tetragonal Zn2Cd2RbSb3 (space group #99) by r2SCAN+rVV10 => heat of formation -0.21 eV/atom
monoclinic AlYBa2Se5 (space group #11) by r2SCAN+rVV10 => heat of formation -1.96 eV/atom
RbAgP (space group P63/mmc) by r2SCAN+rVV10 => heat of formation -0.17 eV/atom
monoclinic UB (space group #12) by r2SCAN meta-GGA => heat of formation -0.38 eV/atom
HoAu3 (space group P21/m) by DFT (PBE) => heat of formation -0.71 eV/atom
CdGa2S4 (space group P-3m1) by r2SCAN meta-GGA => heat of formation -0.77 eV/atom
Hf4Ta2N5 (space group R-3m) by r2SCAN meta-GGA => heat of formation -1.60 eV/atom
Na3Sc2(PO4)3 (space group Cc) by HSE06 hybrid DFT => heat of formation -2.79 eV/atom
orthorhombic In2PtLi (space group #63) by r2SCAN meta-GGA => heat of formation -0.55 eV/atom
tetragonal Li4Na2S3 (space group #129) by r2SCAN+rVV10 => heat of formation -1.44 eV/atom
skutterudite cobalt triantimonide by r2SCAN meta-GGA => heat of formation -0.14 eV/atom; vs observed: formation enthalpy = -66 kJ/mol (298 K, thermochemical tables)
trigonal EuLa3O4Se2 (space group #156) by r2SCAN meta-GGA => heat of formation -3.23 eV/atom
hexagonal Al3Ta5B (space group #193) by r2SCAN meta-GGA => heat of formation -0.45 eV/atom
trigonal Co3Mn2Ge (space group #164) by r2SCAN meta-GGA => heat of formation -0.23 eV/atom
cubic SnVRh2 (space group #225) by DFT (PBE) => heat of formation -0.30 eV/atom
tetragonal AgLaAs (space group #129) by r2SCAN meta-GGA => heat of formation -1.12 eV/atom
cubic ordered TlBr0.25Cl0.75 (space group #229) by r2SCAN+rVV10 => heat of formation -1.14 eV/atom
monoclinic Mn2S7 (space group #5) by DFT (PBE) => heat of formation -0.36 eV/atom
cubic Ca3GeN (space group #221) by r2SCAN+rVV10 => heat of formation -0.90 eV/atom
triclinic RuNaBrF5 (space group #2) by r2SCAN+rVV10 => heat of formation -2.05 eV/atom
Ba3BiO (space group Pm-3m) by DFT (PBE) => heat of formation -1.49 eV/atom
tetragonal NdLi3C (space group #99) by r2SCAN+rVV10 => heat of formation -0.06 eV/atom
CN2S2Cl2 (space group Pbca) by r2SCAN+D4 => heat of formation 0.07 eV/atom
rhombohedral NiCo3Y2 (space group #166) by r2SCAN meta-GGA => heat of formation -0.18 eV/atom
MgSnO3 (space group R3c) by r2SCAN meta-GGA => heat of formation -2.31 eV/atom
triclinic Al2Cd4Li7P7 (space group #1) by r2SCAN meta-GGA => heat of formation -0.65 eV/atom
monoclinic Fe4ZnF14 (space group #5) by r2SCAN+U => heat of formation -2.60 eV/atom
orthorhombic Pb3Lu (space group #51) by r2SCAN meta-GGA => heat of formation -0.21 eV/atom
Pt3Al2 (space group C2/m) by DFT (PBE) => heat of formation -0.90 eV/atom
orthorhombic Rh5La2B4 (space group #69) by r2SCAN meta-GGA => heat of formation -0.76 eV/atom
orthorhombic TaAgCs2S4 (space group #22) by r2SCAN+rVV10 => heat of formation -1.25 eV/atom
cubic Rh6VTi (space group #225) by r2SCAN meta-GGA => heat of formation -0.55 eV/atom